Crystal & Symmetry & Case & measured & Method & Remark & Result \\
\hline
TiPbPBr & - & freestanding sheet, same cell size and shape as ZrPbPBr & - & GGA-PBEsol & - & total magnetic moment per atom 0.09 μ_B/atom \\
Al$_{4}$AsPS$_{3}$ & P$\bar{6}$m2, hexagonal & - & - & PET-OMAD-S (machine-learned potential) & - & formation enthalpy -0.49 eV atom⁻¹ \\
VPbS$_{2}$ & P6$_{3}$/mmc, hexagonal & under biaxial strain of -3% in the (11$\bar{2}$0) plane & - & rev-vdW-DF2 & doubtful & average DOS within approximately ±0.2 eV of the Fermi level 0.317 states/eV per atom \\
pyrochlore silver tantalate & Fd$\bar{3}$m, cubic & - & AgTaO3 (R3c): volume = 12.10 Å³/atom (diffraction) & MACE-MPA-0 (machine-learned potential) & - & volume 14.6 Å^3/atom \\
hcp lanthanum & P6$_{3}$/mmc, hexagonal & -2.4% [11$\bar{2}$0] uniaxial strain & unstrained La (Fm-3m): volume = 37.30 Å³/atom (diffraction) & LDA & - & volume 34.9 Å^3/atom \\
PbSi$_{3}$Ge$_{4}$ & Amm2, orthorhombic & - & - & LAK & - & volume 24.7 Å^3/atom \\
K$_{3}$AuH$_{4}$O$_{4}$ & Imm2, orthorhombic & - & - & SevenNet-l3i5 (machine-learned potential) & - & lowest Γ-point phonon frequency excluding acoustic modes (imaginary reported as negative) -211.0 1/cm \\
ordered Mo$_{0.875}$W$_{0.125}$ & Im$\bar{3}$m, cubic & - & - & GGA-PBE & doubtful & average DOS within approximately ±0.2 eV of the Fermi level 0.555 states/eV per atom \\
Ga4Sb3P & P-43m & - & - & SevenNet-0 (machine-learned potential) & - & bulk modulus B 45 GPa \\
Na2KBiF6 & Fm-3m, cubic & - & - & r²SCAN & - & effective mass of electrons 1.42 m_e \\
WMo$_{2}$N$_{3}$ & P6$_{3}$/mmc, hexagonal & - & - & MACE-MPA-0 (machine-learned potential) & - & volume 10.0 Å^3/atom \\
TaWS$_{4}$ & - & freestanding sheet, in-plane uniaxial ε = +1.5%, ⊥ shortest lattice translation & - & MACE-MPA-0 (machine-learned potential) & without LO-TO splitting & top zone-centre optical mode 383 1/cm \\
InAlAsBi & R3m, rhombohedral & same cell size and shape as InAlAsSb & - & GGA-PBEsol & - & mean nearest-neighbour distance 2.538 Å; ⟨d⟩ from the Bi site to its 4 NNs 2.712 Å \\
ordered TaS$_{0.5}$Se$_{1.5}$ & R3m, rhombohedral & - & - & LDA & - & calculated band gap 0.00 eV \\
Pb2HgSn2Te5 & P4mm & - & - & r²SCAN & - & formation enthalpy -0.15 eV atom⁻¹ \\
double perovskite Na$_{2}$LiAlH$_{6}$ & - & -2% [110] uniaxial strain & - & r²SCAN & doubtful & hole effective mass m$_{h}$* harmonically averaged over directions 0.633 m_e \\
gallium(III) arsenide & - & - & band gap = 1.35 eV (direct) & HSEsol & - & calculated min. direct gap 0.934 eV \\
NaCuHfN$_{2}$ & P$\bar{4}$m2, tetragonal & - & - & GGA-PBEsol & - & lowest Γ-point phonon frequency excluding acoustic modes (imaginary reported as negative) 77.08 1/cm \\
Sr$_{2}$CdFeO$_{4}$ & I4/mmm, tetragonal & -2.4% biaxial strain in (100), no Poisson relaxation & - & BLYP & - & total magnetic moment per atom 0.34 μ_B/atom \\
Rb$_{2}$Cr$_{2}$O$_{3}$F$_{2}$ & Cm, monoclinic & - & - & r²SCAN & - & max. atomic spin moment m$_{s}$ 2.730 μ_B \\
ordered Hf$_{0.5}$Zr$_{0.5}$Se$_{2}$ & - & freestanding sheet & - & GGA-PBE & - & ionization potential 5.57 eV \\
Cd$_{2}$SnZnO$_{4}$ & Amm2, orthorhombic & at p = 4 GPa & - & PBE+D3(BJ) & - & volume 13.3 Å^3/atom \\
rock-salt zirconium mononitride & - & - & bulk modulus = 216 GPa (single crystal, from measured single-crystal elastic constants) & optB88-vdW & - & bulk modulus B 254 GPa \\
Hf$_{5}$CuSn$_{3}$ & P6$_{3}$/mcm, hexagonal & at p = 4 GPa & - & GGA-PBEsol & - & volume change -2.884 % \\